Calculated properties

Crystal; Symmetry; Case; measured; Theory; Mean atomic volume [A^3/atom]
AuAgCl4; C2/m, #12; -; AuAgCl4 (C2/c): volume = 24.88 Å³/atom (diffraction); HSE06+D3; 28
IrRuMoO6; P-3m1, #164; under an applied pressure of 6 GPa; -; r²SCAN; 10
GeSnC; I-4m2, #119; -; -; PET-OMAD-S (machine-learned potential); 18
TiP-type HfAs; -; +1% isotropic strain within the (0001) plane; -; r²SCAN; 20
NbTaTiN3; P3m1, #156; -; -; GGA-PBEsol; 10
Ag4Pd4Mg; I4/mmm, #139; -1.5% isotropic strain within the (110) plane; -; GGA-PBEsol; 15
rocksalt YN; Fm-3m, #225; -0.8% isotropic strain within the (110) plane; unstrained YN (Fm-3m): volume = 14.50 Å³/atom (diffraction); SOGGA; 14
thortveitite (Sc2Si2O7); -; -; volume = 11.47 Å³/atom (diffraction); rigid-ion Morse (force field); 12
Cd3SnSe2Te2; R3m; -; -; GGA-PBEsol; 26
WNi2; Cmcm; -2% biaxial strain in the (001) plane; -; r²SCAN; 12
Zn3Be2S5; R3m, #160; under an applied pressure of 2.5 GPa; -; SevenNet-0 (machine-learned potential); 17
Al4GaN2Sb3; R3m, #160; -; -; r²SCAN; 21
Mo2N; P4_2/mnm, #136; -; Mo2N (I41/amd): volume = 11.76 Å³/atom (diffraction); r²SCAN-L; 13
Cd4Fe5Mn; P4/mmm, #123; -; -; DFT-LDA; 13
SnNS3; R-3, #148; -3.6% uniaxial deformation along [11-20]; -; r²SCAN+rVV10; 20
Sc2Ga4AlInO12; C2; +2% uniaxial strain along [100]; -; PET-OMat-S (machine-learned potential); 12